Simulation summary

We ran PBEsol on PbMgSeTe in P3m1, no. 156 (at 1.5 GPa) and found that its a is 4.221 angstrom, its cell parameter along the c axis is 8.478 angstrom, its ρ$_{calc}$ is 5.560 g/cm^3, its average nearest-neighbor distance is 2.726 angstrom, its shortest Pb–neighbor distance in the first coordination shell is 2.983 angstrom and its distance from lead to the furthest atom in its first coordination sphere is 3.214 angstrom.
We ran PBE+D3(BJ) on SnZrNb$_{2}$S$_{8}$ in P3m1, no. 156 and found that its a is 3.494 angstrom, its cell parameter along the c axis is 22.95 angstrom, its ρ$_{calc}$ is 4.463 g/cm^3, its average nearest-neighbor distance is 2.517 angstrom, its shortest Zr–neighbor distance in the first coordination shell is 2.529 angstrom and its distance from zirconium to the furthest atom in its first coordination sphere is 2.531 angstrom.
When Mo$_{2}$Co in Fm-3m, no. 225 is calculated with PBEsol, the a is 5.663 angstrom, the ρ$_{calc}$ is 9.172 g/cm^3, the average nearest-neighbor distance is 2.452 angstrom, the shortest Co–neighbor distance in the first coordination shell is 2.452 angstrom and the distance from cobalt to the furthest atom in its first coordination sphere is 2.452 angstrom.
We ran PBEsol on RbAgBr$_{2}$ in P-3m1, no. 164 and found that its a is 4.296 angstrom, its cell parameter along the c axis is 7.463 angstrom, its ρ$_{calc}$ is 4.917 g/cm^3 and its average nearest-neighbor distance is 3.002 angstrom.
As measured, ZnGeN2 (Pna21) has a = 5.467, b = 6.446, c = 5.191 Å (powder XRD, on the paper's own axes). When orthorhombic zinc germanium nitride is calculated with PBEsol, the a is 5.444 angstrom, the cell parameter along the b axis is 6.409 angstrom, the cell parameter along the c axis is 5.187 angstrom, the ρ$_{calc}$ is 6.094 g/cm^3, the average nearest-neighbor distance is 1.899 angstrom and the shortest N–neighbor distance in the first coordination shell is 1.857 angstrom.
Experiment gives PbSe (cubic, Fm-3m) a density of 8.15 g/cm³. We ran rev-vdW-DF2 on PbSe in Cmcm and found that its a is 4.282 angstrom, its cell parameter along the b axis is 11.99 angstrom, its cell parameter along the c axis is 4.473 angstrom, its ρ$_{calc}$ is 8.280 g/cm^3, its average nearest-neighbor distance is 2.846 angstrom and its shortest Pb–neighbor distance in the first coordination shell is 2.846 angstrom.
We ran PBE on AuAlAsCl in R3m, no. 160 and found that its a is 4.091 angstrom, its cell parameter along the c axis is 21.47 angstrom, its ρ$_{calc}$ is 5.352 g/cm^3 and its average nearest-neighbor distance is 2.324 angstrom.
Experimentally, MgO (Fm-3m) at ambient pressure has a density of 3.58 g/cm³ (Irtran 5). We ran PBEsol on h-magnesium oxide in P6$_{3}$/mmc, no. 194 (at 8 GPa) and found that its a is 3.428 angstrom, its cell parameter along the c axis is 4.125 angstrom, its ρ$_{calc}$ is 3.189 g/cm^3, its average nearest-neighbor distance is 1.979 angstrom, its shortest O–neighbor distance in the first coordination shell is 1.979 angstrom and its distance from oxygen to the furthest atom in its first coordination sphere is 2.062 angstrom.
When Ge$_{3}$C$_{5}$ in Cm, no. 8 is calculated with rev-vdW-DF2, the a is 12.20 angstrom, the cell parameter along the b axis is 3.119 angstrom, the cell parameter along the c axis is 5.376 angstrom, the ρ$_{calc}$ is 4.527 g/cm^3, the average nearest-neighbor distance is 1.619 angstrom and the conventional unit cell angle β is 94.54 degrees.
We ran PBE+D3(BJ) on W$_{3}$MoTe$_{8}$ in Pmm2, no. 25 and found that its a is 3.498 angstrom, its cell parameter along the b axis is 13.72 angstrom, its cell parameter along the c axis is 6.061 angstrom, its ρ$_{calc}$ is 9.524 g/cm^3 and its average nearest-neighbor distance is 2.721 angstrom.
We ran PBEsol on Ta$_{3}$NbO$_{10}$ in Amm2, no. 38 and found that its a is 7.131 angstrom, its cell parameter along the b axis is 7.145 angstrom, its cell parameter along the c axis is 9.465 angstrom, its ρ$_{calc}$ is 5.480 g/cm^3, its average nearest-neighbor distance is 1.865 angstrom and its shortest O–neighbor distance in the first coordination shell is 1.846 angstrom.
Experimentally, AgInO2 (R-3m) has a = 3.276, c = 18.875 Å (3-layer polytype, powder X-ray diffraction). When delafossite silver indium oxide is calculated with r2SCAN, the a is 3.290 angstrom, the cell parameter along the c axis is 18.96 angstrom, the ρ$_{calc}$ is 7.138 g/cm^3 and the average nearest-neighbor distance is 2.108 angstrom.
We ran PBEsol on SnSi3 in R3m (-0.75% biaxial strain in the (0001) plane) and found that its a is 4.004 angstrom, its cell parameter along the c axis is 39.85 angstrom, its ρ$_{calc}$ is 3.655 g/cm^3, its average nearest-neighbor distance is 2.421 angstrom, its shortest Sn–neighbor distance in the first coordination shell is 2.519 angstrom and its distance from tin to the furthest atom in its first coordination sphere is 2.594 angstrom.
As measured, unstrained InSe (phase not stated) has a density of 5.55 g/cm³. When indium monoselenide (InSe) in I4/mcm, no. 140 (-3% uniaxial strain along [001]) is calculated with r2SCAN, the a is 8.220 angstrom, the cell parameter along the c axis is 6.618 angstrom, the ρ$_{calc}$ is 5.757 g/cm^3, the average nearest-neighbor distance is 2.785 angstrom, the shortest In–neighbor distance in the first coordination shell is 2.611 angstrom and the distance from indium to the furthest atom in its first coordination sphere is 3.460 angstrom.
When TiVO$_{4}$ in P2$_{1}$/m, no. 11 (-3% uniaxial strain along [010]) is calculated with PBEsol, the a is 5.725 angstrom, the cell parameter along the b axis is 3.559 angstrom, the cell parameter along the c axis is 9.193 angstrom, the ρ$_{calc}$ is 2.888 g/cm^3, the average nearest-neighbor distance is 1.778 angstrom and the shortest O–neighbor distance in the first coordination shell is 1.691 angstrom.
We ran r2SCAN on RbWN$_{2}$F in P4/mmm, no. 123 and found that its a is 3.959 angstrom, its cell parameter along the c axis is 4.383 angstrom, its ρ$_{calc}$ is 7.648 g/cm^3 and its average nearest-neighbor distance is 2.186 angstrom.